First-principles data

[r²SCAN] Ti4PdAg in P4/mmm: atomic volume = 16.6 A^3/atom
[r²SCAN+rVV10] K2P2S6 in Immm, orthorhombic: atomic volume = 25.2 A^3/atom
[r²SCAN+rVV10] CaLaAu2Sb2 in P6_3/mmc, hexagonal: atomic volume = 26.1 A^3/atom
[r²SCAN] K2ZnCl2F2 in I4/mmm, tetragonal: atomic volume = 19.6 A^3/atom
[r²SCAN+rVV10] C4H21NO6 in P2_1/m, monoclinic: atomic volume = 7.5 A^3/atom; vs lab value: volume 8.44 Å³/atom (190 K, diffraction)
[r²SCAN] Sc2AgAu3 in P4mm, tetragonal: atomic volume = 18.4 A^3/atom
[r²SCAN] Tl2CdNp3O12 in C2/m, monoclinic: atomic volume = 18.7 A^3/atom
[r²SCAN+rVV10] NaGeVS3 in P2_1/m, monoclinic: atomic volume = 20.0 A^3/atom
[r²SCAN+rVV10] LiTlPuCl5 in C2/c: atomic volume = 29.3 A^3/atom
[r²SCAN] KNaCdO2 in C2/c, monoclinic: atomic volume = 17.1 A^3/atom
[r²SCAN] Ca7InN4 in Pbam: atomic volume = 20.9 A^3/atom
[r²SCAN] Ca2CuAg in Amm2: atomic volume = 25.3 A^3/atom
[r²SCAN] Bi2ZnO6 in P4_2/mnm, tetragonal: atomic volume = 12.8 A^3/atom
[r²SCAN+rVV10] NbPdTe5 in Pnma, orthorhombic: atomic volume = 27.6 A^3/atom
[r²SCAN] Cu5Ga3 in Cmmm, orthorhombic: atomic volume = 12.7 A^3/atom
[r²SCAN] LuAu4 in I4/m: atomic volume = 18.5 A^3/atom
[r²SCAN] Sc5Ir2Ga5 in Immm, orthorhombic: atomic volume = 18.0 A^3/atom
[r²SCAN+rVV10] Rb4CePa3S12 in Im-3m: atomic volume = 29.1 A^3/atom
[r²SCAN] YRh2Ga2 in P4/nmm, tetragonal: atomic volume = 17.7 A^3/atom
[r²SCAN+rVV10] C10H8Br2N2Zn in P-1, triclinic: atomic volume = 12.0 A^3/atom; vs lab value: volume 12.95 Å³/atom (212 K, diffraction)
[r²SCAN+rVV10] Sn2SbSe6 in C2/m, monoclinic: atomic volume = 26.5 A^3/atom
[r²SCAN+rVV10] C13H16ClNOS in P-1, triclinic: atomic volume = 9.5 A^3/atom
[r²SCAN+U] BaYVO4 in Pnma, orthorhombic: atomic volume = 13.7 A^3/atom
[r²SCAN] Ti4SnSe8 in R-3m, rhombohedral: atomic volume = 24.5 A^3/atom
[r²SCAN] Pd2AgAu9 in P4/mmm, tetragonal: atomic volume = 17.0 A^3/atom
[r²SCAN] Sc2PS in R-3m, rhombohedral: atomic volume = 18.3 A^3/atom
[r²SCAN] NiRhZnSn in F-43m: atomic volume = 14.3 A^3/atom
[r²SCAN] Sc3Sn in P6_3/mmc, hexagonal: atomic volume = 22.8 A^3/atom
[r²SCAN+rVV10] Na2Y2HfSe6 in C2/m, monoclinic: atomic volume = 26.1 A^3/atom
[r²SCAN+U] NiMn2SnO6 in P1, triclinic: atomic volume = 10.7 A^3/atom
[r²SCAN] Au5GaSn4 in P1, triclinic: atomic volume = 21.3 A^3/atom
[r²SCAN] LiPdCd in P3m1: atomic volume = 15.8 A^3/atom